Calculated properties

compound & space group & case & method & remark & result & experimental value \\
\hline
W4MoReO16F2 & C2/m & - & r2SCAN & - & formation enthalpy -2.3 eV atom⁻¹ & - \\
BiCr$_{2}$GdO$_{6}$ & Pmn2$_{1}$ & - & r2SCAN & the magnetic order is undecided & maximum local magnetic moment 6.86 μB; J$_{s}$ 0.00 T; lowest energy among non-FM spin configurations, referenced to FM -31 meV per magnetic atom & - \\
CaMgMn$_{2}$O$_{4}$ & R$\bar{3}$m & - & a symmetry test for piezoelectricity & - & highest piezoelectric coupling k² for thickness-longitudinal vibration 0.0 %; maximum longitudinal piezoelectric coefficient d$_{33}$ 0.0 pC/N; abs(d$_{33}$) 0.0 pC/N; maximum longitudinal piezoelectric constant e$_{33}$ 0.00 C/m2; largest transverse piezoelectric stress coefficient e$_{31}$,f of a film clamped in plane 0.00 C/m2; piezoelectric voltage coefficient g$_{33}$ along the direction of its maximum 0.0 mV m/N & - \\
BrIInRb & Pnma & - & HSE06+D3 & - & volume per atom 39 Å3/atom & - \\
NaDyF$_4$ & P3 & temperature: 300 & r2SCAN & - & c-axis κ$_{lat}$ at room temperature from first-principles Boltzmann transport (r²SCAN) 2.46 W/mK & - \\
Hg2In3 & I4/mmm & - & r2SCAN & - & volume per atom 26 Å3/atom & - \\
zirconium orthogermanate & Cmmm & - & r2SCAN & - & volume per atom 11 Å3/atom & ZrGeO4 (I41/a): volume 10.41 Å³/atom (diffraction) \\
(0001)-oriented Ni$_{3}$Sn surface & P6$_{3}$/mmc & no spin & r2SCAN & - & surface energy γ 1.6 J/m^2 & - \\
MgCdIn2 & I4/mmm & - & r2SCAN+rVV10 & - & volume per atom 23 Å3/atom & - \\
Bi$_{2}$HfO$_{7}$Ti & Imma & - & r2SCAN with independent particles and HSE06's gap & - & Abbe's number 17.2; spread of the absorption onset energy E$_{onset}$ between polarisations 0.05 eV; ion-clamped dielectric constant within the independent-particle approximation (IPA) 5.93; maximum theoretical power conversion efficiency (PCE) of a solar absorber layer 500 nm thick 0.1 %; absorption coefficient at 589 nm 0.00 per μm & - \\
Mg$_{6}$Pt$_{3}$Sn & P4/mmm & - & r2SCAN & - & magnetic moment per atom 0.0 Bohr magnetons per atom & - \\
FeGaO$_{6}$Rh$_{2}$ & R3 & - & r2SCAN+U & - & calculated electronic band gap E$_{g}$ with SOC included 1.25 eV & - \\